Calculated properties

Calculations on MnGeO₃ ilmenite (-0.5% equibiaxial strain in (0001)) with r2SCAN meta-GGA yield a calculated direct gap E_g,dir of 2.158 eV.
Calculations on trigonal Sb₃AlN₂As₂ (P3m1) with B3LYP yield a calculated direct gap E_g,dir of 1.015 eV.
Calculations on cubic TaYMgPbO₆ (F4̄3m) with sX-LDA yield a calculated direct gap E_g,dir of 4.426 eV.
With HSE06 hybrid DFT, we obtain for orthorhombic SnPbS₂ (Amm2) (-1% equibiaxial strain in (001)) (remark: doubtful: the k-points may have missed a band edge, or a crossing of bands) a calculated direct gap E_g,dir of 1.516 eV.
With rVV10, we obtain for monoclinic C₆H₂Cl₂O₄ (P2₁/c) a calculated direct gap E_g,dir of 0.903 eV.
With rVV10, we obtain for monoclinic C₁₄H₂₄Si₂ (C2/m) (under 0.5 GPa) a calculated direct gap E_g,dir of 4.423 eV.
With HSE06 hybrid DFT, we obtain for CuY2PSe2 (I-4m2) a calculated direct gap E_g,dir of 2.171 eV.
Calculations on tetragonal CuBS₂ (I4̄2d) (shear strain of +1.12% between the [110] and [001] directions) with GLLB-SC yield a calculated direct gap E_g,dir of 3.094 eV. Experimentally, CuBS2 (I-42d) has an optical gap of 3.61 eV (at an unstated temperature, by diffuse reflectance, on a powder).